DFT results

GeS in Fddd was studied in HSE06 hybrid DFT, where its computed minimum direct band gap equals 1.34 eV and its computed fundamental gap including spin–orbit effects equals 1.18 eV. In experiments on GeS (Pnma), the smallest direct gap is 1.6 eV (single crystal, room-temperature absorption). In experiments on GeS (orthorhombic layered, Pnma), the band gap is 1.69 eV (80 K, optical absorption).
Within r2SCAN meta-GGA, Sr2CePuO6 in P21/c is found to have a computed minimum direct band gap of 0.93 eV and a computed fundamental gap including spin–orbit effects of 0.76 eV.
rhombohedral Cu3 F3 O4 P1 in R3 was studied in HSE06 hybrid DFT, where its computed minimum direct band gap equals 4.03 eV.
triclinic As1 F10 H1 Pb2 in P-1 was studied in HSE06 hybrid DFT, where its computed minimum direct band gap equals 6.23 eV, its computed fundamental gap including spin–orbit effects equals 6.03 eV and its computed minimum direct band gap with spin-orbit coupling equals 6.03 eV.
KTlCdSe2 in C2/m was studied in HSE06 hybrid DFT, where its computed minimum direct band gap equals 2.14 eV, its computed fundamental gap including spin–orbit effects equals 1.86 eV and its computed minimum direct band gap with spin-orbit coupling equals 2.05 eV.
orthorhombic Ba1 S4 Sc2 in Cmcm was studied in HSE06 hybrid DFT, where its computed minimum direct band gap equals 2.14 eV and its computed fundamental gap including spin–orbit effects equals 1.77 eV.
Within HSE06 hybrid DFT, Ag2BeGeS4 in I-4 is found to have a computed minimum direct band gap of 2.66 eV and a computed fundamental gap including spin–orbit effects of 2.65 eV.
Within HSE06 hybrid DFT, Ba2PtZrO6 in Fm-3m is found to have a computed minimum direct band gap of 3.32 eV, a computed fundamental gap including spin–orbit effects of 3.20 eV and a computed minimum direct band gap with spin-orbit coupling of 3.23 eV.